First-principles data

NpSbTe (space group P4/nmm) | PBEsol+SOC | N(E) within ~0.4 eV of EF: 1.907 states/eV per atom | largest atomic spin magnetic moment: 3.341 μ_B | largest magnitude of the atomic orbital moment μL: 3.405 μ_B
V3WRh8 (space group C2/m) | SOGGA11 | N(E) within ~0.4 eV of EF: 1.059 states/eV per atom
2H-TaS2 (space group P63/mmc), C substituting for S, 1 in 16 | optB86b-vdW | N(E) within ~0.4 eV of EF: 0.470 states/eV per atom
antiperovskite Ni3InN | GGA-PBEsol | N(E) within ~0.4 eV of EF: 0.464 states/eV per atom
BaIrSnGe (space group P4/nmm) | DFT-LDA | N(E) within ~0.4 eV of EF: 0.424 states/eV per atom
Co2Ni3Al5 (space group P4/mmm) | r²SCAN | N(E) within ~0.4 eV of EF: 0.496 states/eV per atom
TaPdZn2 (space group P4/mmm) | OFR2 | N(E) within ~0.4 eV of EF: 0.435 states/eV per atom
L12 VCo3, Hf_V, 25% Hf doping | GGA-PBEsol | N(E) within ~0.4 eV of EF: 1.121 states/eV per atom
V3Cr5 (space group Cmmm) | TM | N(E) within ~0.4 eV of EF: 0.799 states/eV per atom
Ba3Ta4O12 (space group Im-3m), Bi_Ta, 1/8 substitution | optB88-vdW | N(E) within ~0.4 eV of EF: 0.095 states/eV per atom
Si4CGe3 (space group P-4m2), P substituting for Ge (site 1 of 2), 1 in 12 | HSE | N(E) within ~0.4 eV of EF: 0.121 states/eV per atom
WRu2Zn (space group Fm-3m), neutral V_W, supercell of 32 atoms | vdW-DF3-opt1 | N(E) within ~0.4 eV of EF: 0.548 states/eV per atom
Ba2CuGe3 (space group Fmmm), neutral V_Ge (site 1 of 2), supercell of 24 atoms | HLE17 | N(E) within ~0.4 eV of EF: 0.377 states/eV per atom
MgPd2As (space group Pnma), neutral Pd_Mg, supercell of 32 atoms | r²SCAN | N(E) within ~0.4 eV of EF: 0.354 states/eV per atom
SrMgAuAg (space group R3m), La_Sr, 1/13 substitution | r2SCAN+SOC | N(E) within ~0.4 eV of EF: 0.437 states/eV per atom
TiMoMn4 (space group F-43m), Sc substituting for Ti, 1 in 4 | r²SCAN | N(E) within ~0.4 eV of EF: 1.353 states/eV per atom
MoCo3SiGe3 (space group P1) | rMS-RPBEl | N(E) within ~0.4 eV of EF: 0.773 states/eV per atom
RhZn2Ga (space group P4/mmm) | r2SCAN+rVV10 | N(E) within ~0.4 eV of EF: 0.370 states/eV per atom
WMoNbC3 (space group Pm) | GGA-PBEsol (remark: doubtful: it relaxed to a cell whose proportions differ from the given one's by over 8%) | N(E) within ~0.4 eV of EF: 0.455 states/eV per atom | G_VRH: 206.4 GPa | polycrystalline Young's modulus (Hill): 517.8 GPa | VRH Poisson's ratio: 0.255 | aggregate compressional wave velocity VP: 7.654 km/s | polycrystalline transverse sound velocity: 4.392 km/s
trititanium aluminide (space group I4/mmm) | HSE03 | N(E) within ~0.4 eV of EF: 0.773 states/eV per atom
CdSn6ZnO8 (space group Pm) | HSE06+D3(BJ) | N(E) within ~0.4 eV of EF: 0.101 states/eV per atom
AgCu3 (space group P4/mmm), Zn_Ag, 25% Zn doping | rev-vdW-DF2 | N(E) within ~0.4 eV of EF: 0.288 states/eV per atom
titanium disulfide, Ta_Ti in a sheet, 6.25% Ta doping | GGA-PBEsol | N(E) within ~0.4 eV of EF: 0.289 states/eV per atom
monoclinic wolframite-type copper tungstate | GGA-PBEsol (remark: not the ground state) | N(E) within ~0.4 eV of EF: 0.327 states/eV per atom | spin polarization ratio near the Fermi energy: -45.16 % | largest atomic spin magnetic moment: 0.618 μ_B [observed: CuWO4 (P-1): ordered moment = 0.67 μB (for Cu)]
HfCoSi (space group Pnma), Cd substituting for Hf, 1 in 8 | HSE | N(E) within ~0.4 eV of EF: 0.397 states/eV per atom
CsCu4Se3 (space group P4/mmm) | HSEsol | N(E) within ~0.4 eV of EF: 0.335 states/eV per atom
BaMnGa2Ge (space group P2/m), In substituting for Ga, 1 in 12 | GGA-PBEsol | N(E) within ~0.4 eV of EF: 0.386 states/eV per atom
Ru3IrCu2Al6 (space group P4mm) | SG4 | N(E) within ~0.4 eV of EF: 0.429 states/eV per atom
VW4CN4 (space group P3m1), F substituting for N (site 4 of 4), 1 in 16 | r2SCAN+SOC | N(E) within ~0.4 eV of EF: 0.347 states/eV per atom
Co2AlSi2 (space group P-3m1), Fe substituting for Co, 1 in 18 | HLE17 | N(E) within ~0.4 eV of EF: 0.360 states/eV per atom
Sc3AuIn2 (space group P4/mmm), Sn_In, 1/8 substitution | WC | N(E) within ~0.4 eV of EF: 0.874 states/eV per atom
Hf3Cr2C2N3 (space group R3m), P_N (site 1 of 3), 1/12 substitution | r²SCAN | N(E) within ~0.4 eV of EF: 0.331 states/eV per atom | spin polarization ratio near the Fermi energy: 22.27 % | largest atomic spin magnetic moment: 2.477 μ_B